Simulation summary

Formula	Space group	Functional	Result	experimental value
trigonal Ga<sub>6</sub>Se<sub>5</sub>S	P3m1	PET-OMAD-S+D3(BJ) (machine-learned potential)	elastic constant C<sub>44</sub> 14.73 GPa; Poisson's ratio (Voigt–Reuss–Hill average) 0.251	-
LiNbO3-type MgSiO<sub>3</sub>	-	rigid-ion Morse (force field)	elastic constant C<sub>44</sub> 77.37 GPa; Poisson's ratio (Voigt–Reuss–Hill average) 0.305; isotropic aggregate V<sub>P</sub> 9.424 km/s; transverse acoustic velocity v<sub>T</sub> in polycrystalline form 4.992 km/s; Θ<sub>D</sub> (elastic) 801.7 K	MgSiO3 (enstatite, Pbca): Debye temperature 734 K (298 K, from elastic constants); MgSiO3 (orthorhombic): Poisson's ratio 0.216 (single crystal, 298 K, Hill average from single-crystal elastic constants, Brillouin scattering); MgSiO3 (perovskite, Pnma): longitudinal speed of sound 10.7 km/s (300 K), transverse speed of sound 6.69 km/s (298 K)
tetragonal TaScP<sub>2</sub>	P4/mmm	SevenNet-0 (machine-learned potential)	elastic constant C<sub>44</sub> 22.20 GPa; Poisson's ratio (Voigt–Reuss–Hill average) 0.372; isotropic aggregate V<sub>P</sub> 5.371 km/s; transverse acoustic velocity v<sub>T</sub> in polycrystalline form 2.421 km/s; Θ<sub>D</sub> (elastic) 316.1 K	-
Hg3ZnSe4	I-42m	PBEsol	elastic constant C<sub>44</sub> 25.15 GPa; Poisson's ratio (Voigt–Reuss–Hill average) 0.358; isotropic aggregate V<sub>P</sub> 3.203 km/s; transverse acoustic velocity v<sub>T</sub> in polycrystalline form 1.507 km/s; Θ<sub>D</sub> (elastic) 168.2 K	-
rhombohedral HfY<sub>2</sub>MgO<sub>6</sub>	R-3	MACE-MPA-0 (machine-learned potential)	elastic constant C<sub>44</sub> 44.92 GPa; Poisson's ratio (Voigt–Reuss–Hill average) 0.240; isotropic aggregate V<sub>P</sub> 5.488 km/s; transverse acoustic velocity v<sub>T</sub> in polycrystalline form 3.208 km/s; Θ<sub>D</sub> (elastic) 451.5 K	-
trigonal Al<sub>3</sub>CuIrMo<sub>3</sub>	P3m1	PET-OMAD-S (machine-learned potential)	elastic constant C<sub>44</sub> 51.78 GPa; Poisson's ratio (Voigt–Reuss–Hill average) 0.339; isotropic aggregate V<sub>P</sub> 5.497 km/s; transverse acoustic velocity v<sub>T</sub> in polycrystalline form 2.714 km/s; Θ<sub>D</sub> (elastic) 364.6 K	-
Nb2Fe3Co	R-3m	MACE-MPA-0 (machine-learned potential)	elastic constant C<sub>44</sub> 43.89 GPa; Poisson's ratio (Voigt–Reuss–Hill average) 0.364; isotropic aggregate V<sub>P</sub> 5.243 km/s; transverse acoustic velocity v<sub>T</sub> in polycrystalline form 2.426 km/s; Θ<sub>D</sub> (elastic) 344.4 K	-
tetragonal GaNi<sub>2</sub>Ti	P4/mmm	PET-OMat-S (machine-learned potential)	elastic constant C<sub>44</sub> 54.29 GPa; Poisson's ratio (Voigt–Reuss–Hill average) 0.386; isotropic aggregate V<sub>P</sub> 5.166 km/s; transverse acoustic velocity v<sub>T</sub> in polycrystalline form 2.223 km/s; Θ<sub>D</sub> (elastic) 317.6 K	-
Ca2Sn2SiP	P4mm	PET-MAD-S 1.6 (machine-learned potential)	elastic constant C<sub>44</sub> 20.56 GPa; Poisson's ratio (Voigt–Reuss–Hill average) 0.290; isotropic aggregate V<sub>P</sub> 4.170 km/s; transverse acoustic velocity v<sub>T</sub> in polycrystalline form 2.267 km/s; Θ<sub>D</sub> (elastic) 252.1 K	-
rhombohedral NbLi<sub>2</sub>AsO<sub>6</sub>	R-3	SevenNet-0 (machine-learned potential)	elastic constant C<sub>44</sub> 113.7 GPa; Poisson's ratio (Voigt–Reuss–Hill average) 0.226; isotropic aggregate V<sub>P</sub> 7.902 km/s; transverse acoustic velocity v<sub>T</sub> in polycrystalline form 4.704 km/s; Θ<sub>D</sub> (elastic) 719.2 K	-
rock-salt LaSe	Fm-3m	PBEsol	elastic constant C<sub>44</sub> 16.30 GPa; Poisson's ratio (Voigt–Reuss–Hill average) 0.307; isotropic aggregate V<sub>P</sub> 4.328 km/s; transverse acoustic velocity v<sub>T</sub> in polycrystalline form 2.285 km/s; Θ<sub>D</sub> (elastic) 252.7 K	Debye temperature 231 K (NaCl type, calorimetric, from specific heat at helium temperatures)
KAgPo	P4/nmm	PET-MAD-S 1.6 (machine-learned potential)	elastic constant C<sub>44</sub> 7.28 GPa; Poisson's ratio (Voigt–Reuss–Hill average) 0.316; isotropic aggregate V<sub>P</sub> 2.464 km/s; transverse acoustic velocity v<sub>T</sub> in polycrystalline form 1.278 km/s; Θ<sub>D</sub> (elastic) 133.5 K	-
CuAu-ordered CuInS2	P-4m2	LDA	elastic constant C<sub>44</sub> 38.20 GPa; Poisson's ratio (Voigt–Reuss–Hill average) 0.349; isotropic aggregate V<sub>P</sub> 4.941 km/s; transverse acoustic velocity v<sub>T</sub> in polycrystalline form 2.381 km/s; Θ<sub>D</sub> (elastic) 292.9 K	CuInS2 (I-42d): Debye temperature 273 K (T -> 0 K)
tetragonal PbHgCu<sub>2</sub>S<sub>4</sub>	I-42m	PET-OMat-S (machine-learned potential)	elastic constant C<sub>44</sub> 26.80 GPa; Poisson's ratio (Voigt–Reuss–Hill average) 0.347; isotropic aggregate V<sub>P</sub> 3.748 km/s; transverse acoustic velocity v<sub>T</sub> in polycrystalline form 1.814 km/s; Θ<sub>D</sub> (elastic) 214.1 K	-
VReS3Se	P3m1	HSE06+D3(BJ)	elastic constant C<sub>44</sub> 39.54 GPa; Poisson's ratio (Voigt–Reuss–Hill average) 0.181	-
rhombohedral ordered CdBe<sub>2</sub>S<sub>2.5</sub>Se<sub>0.5</sub>	R3m	PET-OMAD-S (machine-learned potential)	elastic constant C<sub>44</sub> 30.76 GPa; Poisson's ratio (Voigt–Reuss–Hill average) 0.291; isotropic aggregate V<sub>P</sub> 5.604 km/s; transverse acoustic velocity v<sub>T</sub> in polycrystalline form 3.040 km/s; Θ<sub>D</sub> (elastic) 386.6 K	-
cubic ordered Cd<sub>2</sub>Si<sub>0.5</sub>Ge<sub>0.5</sub>O<sub>4</sub>	F-43m	PBEsol	elastic constant C<sub>44</sub> 50.03 GPa; Poisson's ratio (Voigt–Reuss–Hill average) 0.361; isotropic aggregate V<sub>P</sub> 5.855 km/s; transverse acoustic velocity v<sub>T</sub> in polycrystalline form 2.730 km/s; Θ<sub>D</sub> (elastic) 398.8 K	-
hexagonal Sr<sub>3</sub>Na<sub>3</sub>P<sub>2</sub>Sb	P-62m	PET-OMat-S (machine-learned potential)	elastic constant C<sub>44</sub> 27.18 GPa; Poisson's ratio (Voigt–Reuss–Hill average) 0.197; isotropic aggregate V<sub>P</sub> 4.457 km/s; transverse acoustic velocity v<sub>T</sub> in polycrystalline form 2.739 km/s; Θ<sub>D</sub> (elastic) 297.4 K	-
cubic Cu<sub>3</sub>Ta	Fm-3m	MACE-MPA-0 (machine-learned potential)	elastic constant C<sub>44</sub> 112.9 GPa; Poisson's ratio (Voigt–Reuss–Hill average) 0.368	-
trigonal PdKCsC<sub>2</sub>	P3m1	MACE-MPA-0 (machine-learned potential)	elastic constant C<sub>44</sub> 3.68 GPa; Poisson's ratio (Voigt–Reuss–Hill average) 0.327	-
rhombohedral ordered Cd<sub>0.2</sub>Zn<sub>0.8</sub>Se<sub>0.2</sub>Te<sub>0.8</sub>	R3m	PET-OMAD-S+D3(BJ) (machine-learned potential)	elastic constant C<sub>44</sub> 18.01 GPa; Poisson's ratio (Voigt–Reuss–Hill average) 0.325; isotropic aggregate V<sub>P</sub> 3.701 km/s; transverse acoustic velocity v<sub>T</sub> in polycrystalline form 1.883 km/s; Θ<sub>D</sub> (elastic) 209.5 K	-
LuNiAs	P63/mmc	SevenNet-0 (machine-learned potential)	elastic constant C<sub>44</sub> 28.83 GPa; Poisson's ratio (Voigt–Reuss–Hill average) 0.391; isotropic aggregate V<sub>P</sub> 4.028 km/s; transverse acoustic velocity v<sub>T</sub> in polycrystalline form 1.701 km/s; Θ<sub>D</sub> (elastic) 220.4 K	-
trigonal Al<sub>3</sub>In<sub>3</sub>P<sub>5</sub>N	P3m1	PBEsol	elastic constant C<sub>44</sub> 33.17 GPa; Poisson's ratio (Voigt–Reuss–Hill average) 0.298; empirical-model Hv 5.790 GPa; isotropic aggregate V<sub>P</sub> 5.838 km/s; transverse acoustic velocity v<sub>T</sub> in polycrystalline form 3.133 km/s; Θ<sub>D</sub> (elastic) 377.2 K	-
rhombohedral HgZn<sub>6</sub>S<sub>6</sub>Se	R3m	PET-OMat-S (machine-learned potential)	elastic constant C<sub>44</sub> 26.86 GPa; Poisson's ratio (Voigt–Reuss–Hill average) 0.296; isotropic aggregate V<sub>P</sub> 4.654 km/s; transverse acoustic velocity v<sub>T</sub> in polycrystalline form 2.507 km/s; Θ<sub>D</sub> (elastic) 299.5 K	-
rhombohedral AgCaSI	R-3m	PET-OMat-S+D3(BJ) (machine-learned potential)	elastic constant C<sub>44</sub> 12.39 GPa; Poisson's ratio (Voigt–Reuss–Hill average) 0.295	-
cubic GaIrHfMg	F-43m	HSE06	elastic constant C<sub>44</sub> 115.4 GPa; Poisson's ratio (Voigt–Reuss–Hill average) 0.332	-
Cu2InAlTe4	I-4	PET-OMat-S+D3(BJ) (machine-learned potential)	elastic constant C<sub>44</sub> 28.11 GPa; Poisson's ratio (Voigt–Reuss–Hill average) 0.334; isotropic aggregate V<sub>P</sub> 3.740 km/s; transverse acoustic velocity v<sub>T</sub> in polycrystalline form 1.867 km/s; Θ<sub>D</sub> (elastic) 204.7 K	-
tetragonal ordered In<sub>0.4</sub>Ga<sub>0.4</sub>Al<sub>0.2</sub>Sb	I-4m2	PBEsol	elastic constant C<sub>44</sub> 32.44 GPa; Poisson's ratio (Voigt–Reuss–Hill average) 0.274; empirical-model Hv 3.843 GPa; isotropic aggregate V<sub>P</sub> 3.895 km/s; transverse acoustic velocity v<sub>T</sub> in polycrystalline form 2.174 km/s; Θ<sub>D</sub> (elastic) 229.4 K	-
rhombohedral CsSbTe<sub>2</sub>	R3m	PET-OMat-S (machine-learned potential)	elastic constant C<sub>44</sub> 13.67 GPa; Poisson's ratio (Voigt–Reuss–Hill average) 0.285; isotropic aggregate V<sub>P</sub> 2.675 km/s; transverse acoustic velocity v<sub>T</sub> in polycrystalline form 1.466 km/s; Θ<sub>D</sub> (elastic) 141.5 K	-
WC-type NbN	-	PET-OMAD-S (machine-learned potential)	elastic constant C<sub>44</sub> 183.9 GPa; Poisson's ratio (Voigt–Reuss–Hill average) 0.239; isotropic aggregate V<sub>P</sub> 8.088 km/s; transverse acoustic velocity v<sub>T</sub> in polycrystalline form 4.739 km/s; Θ<sub>D</sub> (elastic) 710.6 K	NbN (hexagonal epsilon-NbN, P63/mmc): Poisson's ratio 0.272 (ceramic, 300 K, ultrasonic interferometry), longitudinal speed of sound 8.77 km/s (ceramic, 300 K, ultrasonic interferometry), transverse speed of sound 4.91 km/s (ceramic, 300 K, ultrasonic interferometry), Debye temperature 738 K (ceramic, 300 K, from elastic constants, ultrasonic interferometry)
rhombohedral KCO<sub>3</sub>	R-3c	SevenNet-l3i5 (machine-learned potential)	elastic constant C<sub>44</sub> 8.80 GPa; Poisson's ratio (Voigt–Reuss–Hill average) 0.306; isotropic aggregate V<sub>P</sub> 3.813 km/s; transverse acoustic velocity v<sub>T</sub> in polycrystalline form 2.016 km/s; Θ<sub>D</sub> (elastic) 250.9 K	-
rhombohedral ordered Sn<sub>0.25</sub>Ge<sub>0.125</sub>Si<sub>0.625</sub>	R3m	PET-OMat-S (machine-learned potential)	elastic constant C<sub>44</sub> 36.79 GPa; Poisson's ratio (Voigt–Reuss–Hill average) 0.246; empirical-model Hv 5.909 GPa; isotropic aggregate V<sub>P</sub> 5.500 km/s; transverse acoustic velocity v<sub>T</sub> in polycrystalline form 3.190 km/s; Θ<sub>D</sub> (elastic) 363.8 K	-